First-principles data

## SnSSe (Cm), P substituting for Se (site 4 of 4), 1 in 8
PET-OMat-S (machine-learned potential) results
remark: doubtful: it includes the strain energy of another functional's geometry
energy of substitution: 1.80 eV

## lithium gallium telluride (LiGaTe2) (R3m, no. 160), (11-20) surface, film 6.5 angstroms in thickness
RPBE results
EA: 4.08 eV

## 2H-molybdenum diselenide, neutral antisite molybdenum on the selenium sublattice, supercell of 24 atoms
DFT-r2SCAN results
M_tot per cell: 2 μB
largest single-site spin moment (m_max): 1.940 μB

## CoAg(11-20) surface (R-3m, no. 166), film 4.0 angstroms in thickness
EAM (force field) results
surface energy: 1.43 J/m2

## ordered ZnS0.5Se0.5 (R3m, no. 160)
PBE0 results
calculated maximum gap around the Fermi energy: 3.260 eV
calculated energy of the lowest unoccupied state relative to the highest occupied state: 3.260 eV

## CsAgF3 (I4/mcm, no. 140), potassium on the cesium site, substituted fraction x = 1/6
DFT-r2SCAN results
average DOS within approximately ±0.4 eV of the Fermi level: 0.252 states/eV per atom

## ordered Zr0.75Ti0.25O2 (I-42m, no. 121), neutral oxygen monovacancy (4-fold site), supercell of 24 atoms
DFT-HSE06 results
calculated maximum gap around the Fermi energy: 3.085 eV
calculated energy of the lowest unoccupied state relative to the highest occupied state: 1.704 eV

## WMo6(110) surface (C2/m, no. 12), film 8.7 angstroms in thickness
DFT-r2SCAN results
vacuum work function: 4.34 eV

## AgCrTe2(11-20) surface (R3m, no. 160), film 8.2 angstroms in thickness
DFT (LDA) results
remark: doubtful: it includes the strain energy of another functional's geometry
surface energy: 0.54 J/m2

## ordered SnSe1.75S0.25 (P1, no. 1)
DFT (LDA) results
hole eff. mass (directional harmonic avg.): 0.304 m₀
alloy formation enthalpy from the I-42d parent compounds SnS2 and SnSe2: 1.551 meV atom⁻¹

## GaAl2As3(11-20) surface (P3m1, no. 156), film 10.0 angstroms in thickness
DFT-PBEsol results
surface energy: 0.77 J/m2

## NiCu(11-20) surface (P-6m2, no. 187), film 7.4 angstroms in thickness
DFT-PBE results
average DOS within approximately ±0.2 eV of the Fermi level: 1.248 states/eV per atom

## Sn6GeSi5 (P1, no. 1), neutral interstitial lithium, 24 atoms per supercell, pure elements as reference
DFT-r2SCAN results
formation energy: -0.21 eV

## Pt2Ge (P31m, no. 157), neutral germanium monovacancy (site 1 of 2), Ge-rich limit, 27-atom supercell
DFT-PBEsol results
formation energy: 2.68 eV

## In3P2As(11-20) surface (P3m1, no. 156), film 8.4 angstroms in thickness
HSE06@PBE results
valence band maximum below the vacuum level: 5.49 eV

## ordered NiGe0.5Si0.5, film, in (010) orientation,, ~12 Å thick, indexed on the ordered crystal's axes, outermost Ge replaced by Ta
DFT-PBE results
mean NN distance: 2.337 angstrom
vertical height h between the lowest and highest atoms: 10.28 angstrom
distance from a substituted site to the nearest host atom in the film: 2.447 angstrom

## rutile GeO2 (P42/mnm), (110) surface, 15.9 Å film
DFT-PBE results
valence band maximum below the vacuum level: 7.78 eV

## Sb4SSeTe4 (C2/m), sheet, 2 layers
PBE+D3(BJ) results
EA: 4.31 eV

## rock salt cadmium sulfide
DFT-r2SCAN results
incompressibility: 82 GPa
measured: CdS (wurtzite, P63mc): bulk modulus 62 GPa (298 K)

## ordered In0.5Al0.5P0.5Sb0.5 (P1, no. 1), silicon on the aluminum site (site 3 of 3), substituted fraction x = 1/6
SevenNet-l3i5 (machine-learned potential) results
energy of substitution: 1.25 eV

## PbSnSSe(11-20) surface (R3m, no. 160), film 6.3 angstroms in thickness
DFT-PBEsol results
surface energy: 0.46 J/m2

## 2H-molybdenum disulfide, neutral molybdenum monovacancy, supercell of 24 atoms
rev-vdW-DF2 results
mean outward relaxation of the nearest neighbours around the defect: -0.008 angstrom
maximum host-atom displacement: 0.030 angstrom

## In2Ga4SeS5, cadmium on the gallium site (site 1 of 4) in a sheet, substituted fraction x = 1/12
DFT-PBE results
M_tot per cell: 1 μB
largest single-site spin moment (m_max): 0.081 μB

## HfTiN2 (Pmmn)
MACE-MPA-0 (machine-learned potential) results
remark: without LO-TO splitting
highest phonon wavenumber at q = 0 (without LO–TO splitting): 600 cm⁻¹

## In6P2Sb3As (Pmm2, no. 25)
DFT-PBEsol results
atomic volume: 30.3 Å³/atom

## wurtzite indium nitride, silicon on the indium site, substituted fraction x = 1/18
DFT-r2SCAN results
energy of substitution: -1.92 eV

## tungsten ditelluride (WTe2), indium on the tungsten site in a sheet, 25% In doping
DFT-PBEsol results
vacuum work function: 4.60 eV

## NbP (I41md), (110) surface, 4.7 Å film
PW91 results
vacuum work function: 4.65 eV

## M'-YTaO4 (P2/c), (010) surface, 11.1 Å film
DFT (LDA) results
calculated band gap: 4.03 eV
measured: bulk YTaO4 (P2/c): band gap 5.1 eV (powder, absorption edge and luminescence excitation)

## TaTiGe2Si2 (F222, no. 22)
DFT-PBEsol results
atomic volume: 14.8 Å³/atom

## Ba2HFCl2 (P-4m2, no. 115)
DFT-PBE results
atomic volume: 24.0 Å³/atom

## Fe2CoNi (Cmcm, no. 63)
DFT (LDA) results
average DOS within approximately ±0.2 eV of the Fermi level: 0.992 states/eV per atom
spin polarisation of the electronic states near the Fermi level: -64.68 %
largest single-site spin moment (m_max): 2.626 μB